Within LDA+U, eriochalcite (H4CuO2Cl2) (under an applied pressure of 5 GPa) is found to have a calculated E_gap of 1.13 eV.
Within M06-SX, C2Cl6Zn (space group P21/c) (at 2 GPa) is found to have a calculated E_gap of 4.92 eV.
SbB3N4 (space group Cm) was studied in DFT-HSE06, where its calculated E_gap equals 0.00 eV.
As measured, RhW (phase not stated) has a band gap of 0 eV (a metal, no gap). RhW (space group Pmma) was studied in optB88-vdW, where its calculated E_gap equals 0.00 eV.
As measured, ScP (Fm-3m) has a band gap of 1.1 eV (p to d gap). Within DFT-HSE06, ScP (space group P63/mmc) (hexagonal wurtzite as starting point) is found to have a calculated E_gap of 0.00 eV.
InSbTe4 (space group P-1) was studied in DFT-PBEsol, where its calculated E_gap equals 0.00 eV.
Within OFR2, Ni5Ag4 (space group I4/mmm) is found to have a calculated E_gap of 0.00 eV.
Sn2GePb5 (space group Amm2) was studied in rev-vdW-DF2, where its calculated E_gap equals 0.00 eV.
Ru2NiCu5 (space group P3m1) was studied in DFT-HSE06, where its calculated E_gap equals 0.00 eV.
In the lab, GaP (P63mc) shows a band gap of 2.19 eV (nanostructure, film, 10 K, photoluminescence excitation). wurtzite GaP was studied in DFT-HSE06, where its calculated E_gap equals 2.18 eV.
Pt3Fe4Mn (space group Pm) ((001)-plane biaxial strain: +2%) was studied in DFT-HSE06, where its calculated E_gap equals 0.00 eV.
Ag3ClI2 (space group Imm2) was studied in N12-SX, where its calculated E_gap equals 2.25 eV.
Sc3LuC3 (space group Cc) was studied in DFT-PBEsol, where its calculated E_gap equals 0.21 eV.
Within evGW0@r2SCAN, C8H26Al2N4 (space group P-1) (under an applied pressure of 1.5 GPa) is found to have a calculated E_gap of 6.40 eV.
Within DFT-HSE06, Al2HgCu2S5 (space group P1) (Cm-ordered, unlike-pair fraction 37%) (remark: doubtful) is found to have a calculated E_gap of 0.40 eV.
Zr3GeP (space group Cmcm) was studied in r2SCAN+rVV10, where its calculated E_gap equals 0.00 eV.